crystal & symmetry & case & experiment & theory & remark & result \\
\hline
CdMnS2 & C2/m, monoclinic & - & - & PBE & - & volume per atom 19.2 Å^3/atom \\
PdCuAuSn & Pmm2, orthorhombic & - & - & PBEsol & - & formation enthalpy -0.24 eV atom⁻¹ \\
PdAgSn8 & C222, orthorhombic & - & - & revPBE & - & calculated energy band gap 0.00 eV \\
HfWO5 & Pmma, orthorhombic & at 2.5 GPa & - & PBEsol & - & volume per atom 12.3 Å^3/atom \\
Ni5In4Sn & Cm, monoclinic & on the lattice of Cu5In4Sn & - & r2SCAN & - & electronic DOS in a window of about ±0.2 eV centered on the Fermi energy 0.710 states/eV per atom \\
ScBiSe2Te & - & sheet & - & HSE06 & doubtful & electron affinity 4.49 eV \\
HfGe3O8 & Pmmm & - & - & PW91 & - & hole conductivity effective mass (directional harmonic mean) 1.719 m_e \\
ordered Ga0.5Al1.5O3 & R-3, rhombohedral & +1.5% uniaxial strain along [0001] & - & PBEsol & - & volume per atom 9.5 Å^3/atom \\
Bi2RuFeO6 & R3, rhombohedral & -3% biaxial strain in the (11-20) plane & - & PBEsol & - & volume per atom 11.8 Å^3/atom \\
HfZr2CrF12 & R-3m, rhombohedral & - & - & PET-OMat-S (machine-learned potential) & - & volume per atom 18.4 Å^3/atom \\
Na4IrO4 & I4/m, tetragonal & - & - & r2SCAN & doubtful: it includes the strain energy of another functional's geometry & formation enthalpy -1.37 eV atom⁻¹ \\
Sc2RuBiO6 & R3 & +1.5% biaxial strain in the (0001) plane & - & PBEsol & doubtful: the smearing may have much effect on the result & net magnetization 0.10 μB per atom \\
ScInGa2O6 & P-3m1, trigonal & - & - & PBEsol & without LO-TO splitting & highest-frequency Γ mode without LO–TO splitting 664 cm^-1 \\
PtPdNi2 & C2/m, monoclinic & -2% uniaxial strain along [100] & - & SevenNet-l3i5 (machine-learned potential) & - & volume per atom 13.4 Å^3/atom \\
Ga5AlP6 & P3m1, trigonal & -0.5% uniaxial strain along [1-100] & - & GLLB-SC & doubtful & electron effective mass m* 0.37 m_e \\
NaNiO2 (sodium nickel dioxide) & Cmcm, orthorhombic & spins alternating (110) planes & NaNiO2 (monoclinic Jahn-Teller distorted layered structure, C2/m): ordered moment 1 μB (powder, for Ni, neutron diffraction) & LDA & - & maximum site-projected spin moment 0.663 μB \\
Ga2S2Te & I41md, tetragonal & - & - & HSE06@PBE & - & calculated minimum vertical band gap 2.916 eV \\
SnC & P63/mmc & - & - & PBE+D3(BJ) & - & volume per atom 22.4 Å^3/atom \\
NbWMo2S8 & Cm, monoclinic & at 3 GPa & - & PBE+D3(BJ) & - & maximum first-shell Mo–neighbour separation r_max 2.404 Å; relative change in volume ΔV/V_0 -4.545 % \\
B2 TiRu & Pm-3m, cubic & +0.8% biaxial strain in the (110) plane & - & PBEsol & without LO-TO splitting & highest-frequency Γ mode without LO–TO splitting 229 cm^-1 \\
Sr2YRuO6 (strontium yttrium ruthenate) & R-3, rhombohedral & - & - & PBE & - & net magnetization 0.30 μB per atom \\
AgNa7O4 & R-3m, rhombohedral & - & - & MACE-MPA-0 (machine-learned potential) & - & lowest zone-center optical phonon frequency (negative if imaginary) -104.2 cm^-1 \\
V6RuGe & Pm-3, cubic & - & - & MACE-MPA-0 (machine-learned potential) & - & Hill-averaged shear modulus G_H 85.39 GPa; VRH-averaged elastic modulus E 223.5 GPa; elastic modulus C11 317.1 GPa; elastic modulus C12 133.1 GPa; elastic modulus C44 81.24 GPa; Hill-averaged Poisson ratio 0.308 \\
MgNi2P & Pnma & -1% uniaxial strain along [001] & - & PET-MAD-S 1.6 (machine-learned potential) & - & strain energy 0.450 meV per atom; uniaxial normal stress (compression negative) -1.140 GPa \\